DFT results

compound & symmetry & case & functional & remark & result & experiment \\
\hline
Cu5Fe & Cmmm & - & PBEsol+DMFT & - & largest lasting magnetic moment of any d shell in the paramagnetic regime 2.449 μ_B; largest instantaneous d-electron local moment 2.637 μ_B & - \\
Cs2PbZn2S4 & C2/m & +1.6% equibiaxial strain in (001) & DFT (LDA) & - & computed lowest direct bandgap 1.621 eV & - \\
Ba4Pt & Pm-3m & - & hybrid DFT (HSE06) & - & density of states within about 0.2 eV of the Fermi energy 0.754 states/eV per atom; Voigt–Reuss–Hill shear modulus 10.15 GPa; modulus of elasticity (Hill average) 25.36 GPa; c11 30.09 GPa; c12 10.26 GPa; c44 10.31 GPa & - \\
carbon tetrafluoride phase II & - & P = 1.5 GPa & HSE06+D3 & - & conduction-band effective mass 0.65 m0 & - \\
Ca4HfPtO8 & P2/m & - & DFT (r2SCAN) & - & computed lowest direct bandgap 1.774 eV & - \\
sulfur & C2/c & -1.5% equibiaxial strain in (100) & TPSSh & - & computed energy gap 3.00 eV & unstrained S (Fddd): band gap = 2.6 eV (300 K) \\
HgZnSSe & P2/m & - & PET-OMat-S (machine-learned potential) & - & Voigt–Reuss–Hill shear modulus 26.62 GPa; modulus of elasticity (Hill average) 70.00 GPa; Poisson's ratio νH in the Hill approximation 0.315; longitudinal acoustic velocity (polycrystalline average) 3.617 km/s; vt (polycrystal) 1.881 km/s; Debye temperature from elastic wave velocities 227.9 K & - \\
TaNbRu3Co3 & P-4m2 & - & SevenNet-0 (machine-learned potential) & - & average volume per atom 13.6 Å³/atom & - \\
Ir5CoAl4 & P4/mmm & P = 20 GPa & OFR2 & - & magnetic moment 0.27 μB per atom & - \\
BaHfSb2O8 & P-3m1 & - & CHGNet 0.3.0 (machine-learned potential) & - & minimum optical phonon frequency ω_min at the Γ point (imaginary modes negative) -114.0 cm⁻¹ & - \\
zirconium molybdate & P-3m1 & - & PET-OMAD-S+D3(BJ) (machine-learned potential) & - & average volume per atom 15.8 Å³/atom & ZrMo2O8 (C2/c): volume = 13.00 Å³/atom (diffraction) \\
Y4CoCuS2 & Amm2 & - & WC & - & density of states within about 0.2 eV of the Fermi energy 0.614 states/eV per atom & - \\
PdIn8 & I4/mmm & - & SevenNet-l3i5 (machine-learned potential) & doubtful: it relaxed to a cell whose proportions differ from the given one's by over 8% & c11 29.18 GPa; c12 26.85 GPa; c13 27.81 GPa; c33 50.99 GPa; c44 -0.88 GPa & - \\
Ti4PdCu & P4/mmm & - & PET-OMat-S (machine-learned potential) & - & enthalpy of formation -0.28 eV atom⁻¹ & - \\
Ti3NbAlCo & Amm2 & - & PET-OMat-S (machine-learned potential) & - & enthalpy of formation -0.20 eV atom⁻¹ & - \\
HgZn3Se4 & P-4m2 & - & SCAN+rVV10 & - & enthalpy of formation -0.60 eV atom⁻¹ & - \\